Simulation summary

Al4NPAs2 (No. 160), on the lattice of Ga4NPAs2 | r²SCAN | average nearest-neighbor distance: 2.233 angstrom | mean first-shell distance at the Al site: 2.317 angstrom
Mg14SiAs (Amm2) | SevenNet-l3i5 (machine-learned potential) (remark: without LO-TO splitting) | highest-frequency Γ mode without LO–TO splitting: 235 1/cm
La2GeSiO7 (No. 8), on the lattice of In2GeSiO7 | r²SCAN | lowest q = 0 optical phonon frequency ν_opt (minus sign if imaginary): -44.22 1/cm | mean electronic dielectric constant ε_∞: 3.708 | mean long-wavelength refractive index: 1.926
Mg5S4Se (No. 44) | GGA-PBEsol | harmonic average of the effective mass of holes over crystal directions: 0.772 m0
SnSi3O8 (Cmmm), +1% biaxial strain in the (001) plane | GGA-PBE | CBM effective mass: 0.33 m0
GaAlAs2 (No. 156) | GFN1-xTB (tight binding) | single-crystal elastic constant C44: 23.83 GPa | Voigt-Reuss-Hill Poisson ratio ν_VRH: 0.293 | Vickers hardness H_V from an empirical formula: 4.442 GPa | v_L (polycrystal): 4.735 km/s | transverse elastic wave velocity in the polycrystal: 2.560 km/s | Debye temperature derived from elastic moduli: 300.0 K
stannous sulfide (SnS) (No. 62) | GGA-PBEsol | atomic volume: 23 Å³/atom; vs experiment: volume 24.31 Å³/atom (diffraction)
WTiO4 (Pnc2), -2.4% uniaxial strain along [100], other dimensions held | GGA-PBEsol | density of states within about 0.4 eV of the Fermi energy: 0.610 states/eV per atom | E(ε) − E(0): 7.698 meV atom⁻¹ | uniaxial stress (tension positive): -8.966 GPa
Mg2Zn2S3Se (No. 1), P1 order with 50% unlike pairs | r²SCAN | density: 3.368 g/cc | average nearest-neighbor distance: 2.379 angstrom | unit cell dimension a: 6.840 angstrom | lattice constant b: 7.900 angstrom | c-axis length: 7.915 angstrom
Ti4CN3 (No. 12), -1% biaxial strain in the (010) plane | GFN1-xTB (tight binding) | E(ε) − E(0): 2.338 meV atom⁻¹ | mean in-plane stress (negative in compression): -4.322 GPa
BaAu2Se2 (No. 139) | LDA | polycrystalline shear modulus in the Voigt-Reuss-Hill approximation: 21.39 GPa | VRH Young's modulus: 58.78 GPa | single-crystal elastic constant C11: 109.1 GPa | single-crystal elastic constant C12: 58.52 GPa | single-crystal elastic constant C13: 64.68 GPa | single-crystal elastic constant C33: 106.0 GPa
Ge2SeTe (No. 123), at 1.5 GPa | r²SCAN | polycrystalline shear modulus in the Voigt-Reuss-Hill approximation: 48.77 GPa | VRH Young's modulus: 116.3 GPa | single-crystal elastic constant C11: 126.9 GPa | single-crystal elastic constant C12: 59.61 GPa | single-crystal elastic constant C13: 2.37 GPa | single-crystal elastic constant C33: 184.0 GPa
Fe5Ni3 (Cmmm), +2.4% biaxial strain in the (100) plane | LDA (remark: doubtful) | atomic volume: 10 Å³/atom
ZrSSe, sheet | HSE06 | theoretical band-gap energy: 1.3 eV
GaBNAs (No. 156) | rev-vdW-DF2 | density of states within about 0.2 eV of the Fermi energy: 0.232 states/eV per atom | Fermi velocity averaged over the Fermi surface: 9.743 10⁵ m/s
Hf5SiN8 (No. 216) | PET-OMat-S (machine-learned potential) | lowest q = 0 optical phonon frequency ν_opt (minus sign if imaginary): 45.21 1/cm
BiSbI6, freestanding sheet, -1% uniaxial strain along a shortest lattice vector | GGA-PBE | CBM effective mass: 0.50 m0
In2GaAlSb4 (R3m), +2% biaxial strain in the (0001) plane | GGA-PBEsol | E(ε) − E(0): 7.315 meV atom⁻¹ | mean in-plane stress (negative in compression): 1.794 GPa
SnGe3Te4 (No. 6), +3% biaxial strain in the (001) plane | LDA | atomic volume: 29 Å³/atom
Sc4In2AlN7 (No. 160) | PET-OMat-S (machine-learned potential) | lowest q = 0 optical phonon frequency ν_opt (minus sign if imaginary): 67.48 1/cm
wurtzite aluminum monophosphide (No. 186) | GGA-PBEsol | theoretical E_g (direct): 2.331 eV; vs experiment: AlP (zincblende, F-43m): smallest direct gap 3.62 eV (298 K)
MgLa2TiO6 (No. 14), at 6 GPa | vdW-DF2 | harmonic average of the effective mass of holes over crystal directions: 1.211 m0
La2Lu2N3F3 (No. 6), +2% biaxial strain in the (001) plane | r²SCAN (remark: doubtful) | harmonic average of the effective mass of holes over crystal directions: 1.205 m0
lead monoselenide (PbSe), freestanding sheet, -2% biaxial strain in its plane | LAK | conduction band minimum below the vacuum level: 2.5 eV
lead zirconate titanate 50/50 (Pb2ZrTiO6) (No. 160) | MACE-MPA-0 (machine-learned potential) | energy per atom referenced to the Pmm2 structure: 5.31 meV atom⁻¹
Pb2SSe (No. 2) | r²SCAN | enthalpy of formation: -0.7 eV atom⁻¹
La2Pd3IrGe4 (No. 99) | GGA-PBE | density of states within about 0.2 eV of the Fermi energy: 0.591 states/eV per atom
SnGeO4 (No. 65), +0.75% biaxial strain in the (001) plane | GGA-PBEsol | atomic volume: 11 Å³/atom
Ni3Cu3InSn (No. 25) | r²SCAN | density of states within about 0.2 eV of the Fermi energy: 0.641 states/eV per atom | spin polarisation of the electronic states near the Fermi level: -34.69 % | maximum site-projected spin moment: 0.417 μB
magnesium dihydride (MgH2) (No. 62) | LDA | mean electronic dielectric constant ε_∞: 6.048 | mean long-wavelength refractive index: 2.459; vs experiment: MgH2 (alpha, rutile type, P42/mnm): refractive index 1.95 (at 589.3 nm, in the basal plane, optical measurement)
CSiO4 (No. 187) | HSE06@PBE | theoretical band-gap energy: 7.4 eV
GaSc3O6 (No. 146), +1% biaxial strain in the (0001) plane | optB88-vdW | theoretical E_g (direct): 4.234 eV